Compound; Symmetry; Case; Theory; Remark; Top optical phonon [cm-1]; measured
CuI; C2/m; -; optB88-vdW; without LO-TO splitting; 231; CuI (F-43m): highest zone-centre phonon = 126 cm⁻¹ (300 K, inelastic neutron scattering)
Mg2ZnHg3Se3Te3; Cm; -; r2SCAN; without LO-TO splitting; 237; -
Ge2O; P-3m1, no. 164; -; PBEsol; "doubtful: it relaxed to a cell whose proportions differ from the given one's by over 8%; without LO-TO splitting"; 229; -
Cu2LuLaO2Se2; P4mm, no. 99; -; PBEsol; without LO-TO splitting; 489; -
BiNi2; Fd-3m, no. 227; -; HSE06; without LO-TO splitting; 244; -
Ga5InBAs7; R3m, no. 160; -; r2SCAN; without LO-TO splitting; 625; -
ZrTiPt; Imma; -; PET-OMAD-S (machine-learned potential); without LO-TO splitting; 319; -
Zn3CdSe4; Pm, no. 6; -; PBEsol; without LO-TO splitting; 225; -
Fe2RuOsP8; C2/m, no. 12; uniaxial strain ε = +1% along [001]; HSE06; without LO-TO splitting; 516; -
Cd2Ni3Si; R-3m; -; HSE06; without LO-TO splitting; 367; -
Pd2WTi3; Cmmm, no. 65; under an applied pressure of 3 GPa; PET-MAD-S 1.6 (machine-learned potential); without LO-TO splitting; 274; -
NiB; Pnma, no. 62; -; HSE06; without LO-TO splitting; 803; -
BiAuBa2; Fm-3m, no. 225; -; HISS+SOC; without LO-TO splitting; 85; -
Y4CuZn; P4/mmm; on the lattice of Y4AgZn; MACE-MPA-0 (machine-learned potential); without LO-TO splitting; 124; -
W4Ta; R-3m, no. 166; +1% isotropic strain within the (11-20) plane; r2SCAN; without LO-TO splitting; 203; -
Sn2HfS4Se2; Cm, no. 8; -; rVV10; without LO-TO splitting; 306; -
NiCo2Si3P6; C2, no. 5; -1.2% isotropic strain within the (010) plane; PBEsol; without LO-TO splitting; 524; -
Zn2Ba3P4; C2/m, no. 12; -; PBEsol; without LO-TO splitting; 415; -
Ti3S2Se4; P3m1; +1% biaxial strain in the (0001) plane, other dimensions held; rVV10; without LO-TO splitting; 329; -
PbMn3; P6_3/mmc, no. 194; -; PET-OMat-S (machine-learned potential); without LO-TO splitting; 391; -
AgCa2LiBr6; R3, no. 146; uniaxial strain ε = +1.5% along [1-100]; PET-OMat-S (machine-learned potential); without LO-TO splitting; 214; -
CuPt6Mg; Fm-3m, no. 225; -; PET-OMAD-S (machine-learned potential); without LO-TO splitting; 295; -
Cu3Au-type Pt3Ti; -; uniaxial strain ε = -2% along [111]; PET-OMat-S (machine-learned potential); without LO-TO splitting; 179; -
MoTi3CN3; R3m, no. 160; -; PET-MAD-S 1.6 (machine-learned potential); without LO-TO splitting; 633; -